Computed values

TiSn3O8 (titanium tin oxide) [Immm, orthorhombic] was studied in HSE, where its calculated E_g (direct) equals 3.426 eV.
GaAs (gallium arsenide) (under uniaxial strain of -3% in the [111] direction) was studied in PBE+D3(BJ) (remark: without LO-TO splitting), where its ω_max(Γ) equals 277 1/cm. Experiment gives unstrained GaAs (F-43m) a highest zone-centre phonon of 267.5 cm⁻¹ (zone-centre TO phonon).
PbSb2O6 [P-31m, trigonal] was studied in rev-vdW-DF2, where its m_h* (harmonic average over directions) equals 0.702 m_0.
TiVSn2S8 (titanium vanadium tin sulfide) [C2/m, monoclinic] was studied in HSE, where its calculated band gap equals 0.00 eV.